Calculated properties

We ran PBEsol on α-NiS [P63/mmc] (ε_[1-100] = -1.6%, uniaxial) and found that its mean transverse strain is 0.683 %. When rock-salt SrS [Fm-3m] (biaxial ε∥ = -1.5%, (001) plane) is calculated with PBEsol on HSE06 bands with spin–orbit coupling, the electron mobility at 300 K (mean over directions) is 60.81 cm²/(V s), the electron mobility at 300 K (in the strained plane, on average) is 60.07 cm²/(V s) and the electron mobility at 300 K (normal to the strained plane) is 62.28 cm²/(V s). When CoRuAl2 [P4/mmm] (1 + 1 superlattice) is calculated with PBEsol, the resistivity from phonons at 300 K (in the basal plane) is 9.895 μΩ cm, the resistivity from phonons at 300 K (along c) is 8.858 μΩ cm, the electron-phonon coupling constant λ is 0.225 and the electrons' mean free path at 300 K is 12.28 nm. We ran PBEsol on KO3Br [R3m] (biaxial ε∥ = +2.4%, (0001) plane) (remark: without LO-TO splitting) and found that its top optical phonon is 769 cm⁻¹. When hcp Sc [P63/mmc] is calculated with PBE, the volume is 24.6 Å³ per atom. In the lab, Sc (P63/mmc) shows a volume of 24.81 Å³/atom (diffraction). When fluorite CdF2 [Fm-3m] is calculated with WC, the mean electron mass is 0.37 electron masses. Experimentally, it has an electron mass of 0.4 m_e. When BaAl4 [I4/mmm] is calculated with LDA, the density of states within about 0.2 eV of the Fermi level is 0.268 states/eV per atom. We ran HSE06 on LiMgP [F-43m] (at the lattice parameters of LiMgAs) and found that its calculated band gap is 2.23 eV. When unstrained LiMgP (cubic MgAgAs type (C1b, half-Heusler), F-43m) is measured, the band gap is 2.3 eV (powder, 300 K, UV-Vis diffuse reflectance). We ran r2SCAN on CaCuO2 [P4/mmm] (+2% biaxial strain in the (100) plane) and found that its density of states within about 0.2 eV of the Fermi level is 0.173 states/eV per atom, its mean Fermi velocity is 6.804 10⁵ m/s, its Drude plasma energy (mean over directions) is 4.299 eV, its resistivity times mean free path, ρλ (mean over directions) is 18.88 10⁻¹⁶ Ω m², its energy relative to the unstrained cell is 6.466 meV/atom and its mean in-plane stress, positive in tension is 4.245 GPa. We ran WC on CsCl-type CoAl (biaxial ε∥ = -1.5%, (001) plane) and found that its density of states within about 0.2 eV of the Fermi level is 0.408 states/eV per atom and its mean Fermi velocity is 2.968 10⁵ m/s. When B1 KCl is calculated with LDA, the bulk modulus is 24 GPa. In experiments on it, the bulk modulus is 17.35 GPa (NaCl structure, ultrasonic). We ran PBEsol on AlB2-type NbB2 (biaxial ε∥ = -1%, (11-20) plane) and found that its resistivity at 300 K is 7.8 μΩ cm. As measured, unstrained NbB2 (C32, hexagonal, P6/mmm) has a resistivity of 12 μΩ cm. When zinc-blende AlP [F-43m] (biaxial ε∥ = -0.5%, (001) plane) is calculated with PBEsol, the density is 2.356 g/cm³, the mean distance to the nearest neighbour is 2.367 Å, the shortest distance from P to its first shell of neighbours is 2.367 Å, the longest distance from P to its first shell of neighbours is 2.367 Å and the strain normal to the (001) plane is 0.516 %. As measured, unstrained AlP (F-43m) has a density of 2.42 g/cm³. When perovskite-type YRh3B [Pm-3m] is calculated with PBE, the calculated band gap is 0.00 eV. Experimentally, YRh3B (Pm-3m) has a band gap of 0 eV (a metal, no gap). When rock-salt BaS [Fm-3m] is calculated with LDA, the bulk modulus is 51 GPa. Experiment gives it a bulk modulus of 55.1 GPa (diamond-anvil powder XRD). When L10 PdCd is calculated with PBEsol (remark: without LO-TO splitting), the top optical phonon is 187 cm⁻¹. When bcc Na is calculated with r2SCAN, the resistivity at 300 K is 3.0 μΩ cm. Experimentally, it has a resistivity of 4.27 μΩ cm (bcc, 273 K). When CdSe [Fm-3m] is calculated with PET-MAD-S 1.6 (machine-learned potential), the energy relative to the zinc blende structure is 103.9 meV/atom. We ran PBE on rock-salt CaTe (remark: without LO-TO splitting) and found that its top optical phonon is 151 cm⁻¹. We ran GFN1-xTB (tight binding) on iodargyrite (AgI) (at a pressure of 2 GPa) and found that its lowest optical phonon at the zone centre (negative if imaginary) is 25.79 cm⁻¹. When fcc Ca [Fm-3m] (at a pressure of 3 GPa) is calculated with PET-OMAD-S (machine-learned potential), the bulk modulus is 26 GPa. As measured, Ca (fcc, Fm-3m) at ambient pressure has a bulk modulus of 18.3 GPa. When CaC2-I [I4/mmm] (ε_[110] = +1.5%, uniaxial) is calculated with r2SCAN, the mean transverse strain is -0.180 %. When AlB2-type MgB2 [P6/mmm] is calculated with PBEsol, the density is 2.684 g/cm³, the mean distance to the nearest neighbour is 2.009 Å, the lattice constant a is 3.066 Å, the lattice constant c is 3.489 Å and the mean distance from the Mg site to its 12 nearest neighbours is 2.485 Å. As measured, it has a density of 2.57 g/cm³ (hexagonal, 298 K) and a = 3.086, c = 3.521 Å (hexagonal). When VCoSi [F-43m] is calculated with PET-OMat-S (machine-learned potential), the bulk modulus is 190 GPa.